Calculated properties

Compound & Symmetry & Theory & Remark & Static dielectric constant ε_0 & measured \\
\hline
NaLiSi₄N₆ & Cm, no. 8 & DFT (PBEsol) & - & 8.9 & - \\
BPC₂ & P222₁, no. 17 & DFT (PBEsol) & doubtful & 9.1 & - \\
InVO₃ & R3̄, no. 148 & DFT (PBEsol) & - & 5.8 & - \\
α-CdIn₂Se₄ & - & DFT (PBE) & doubtful & 11.7 & - \\
GaBP₂ & P3m1, no. 156 & DFT (PBEsol) & doubtful & 11.2 & - \\
Hf₃ZrP₄I₄ & P3m1, no. 156 & PBE+D3(BJ) & - & 18.6 & - \\
CdMg₂ZnTe₄ & Pm, no. 6 & DFT (PBEsol) & - & 9.5 & - \\
La₂ScAlO₆ & R3̄, no. 148 & DFT (PBEsol) & - & 34.3 & - \\
Ca3P2O8 & R-3m & DFT (PBEsol) & - & 30.9 & Ca3P2O8 (α, P21/c): static permittivity = 9.1 (ceramic, microwave frequency, sintered 1500 C for 10 min) \\
scheelite-type YVO4 & I41/a & DFT (PBE) & - & 17.5 & YVO4 (I41/amd): static permittivity = 9.9 (polycrystal, microwave dielectric measurement) \\
β-GaN & - & DFT (PBE) & - & 11.1 & static permittivity = 9.3 (zincblende) \\
ScInGa₂O₆ & R3, no. 146 & DFT (PBEsol) & - & 16.2 & - \\
ScAl₂InN₄ & Cm, no. 8 & DFT (PBE) & - & 72.0 & - \\
NaCl-type LiI & - & DFT (PBE) & - & 21.2 & static permittivity = 16.85 \\
zinc-blende AlP & F4̄3m, no. 216 & DFT (PBEsol) & - & 10.5 & static permittivity = 9.8 (zincblende) \\
ordered Sn₀.₂₅Ge₀.₇₅O₂ & C2, no. 5 & DFT (r2SCAN) & - & 5.7 & - \\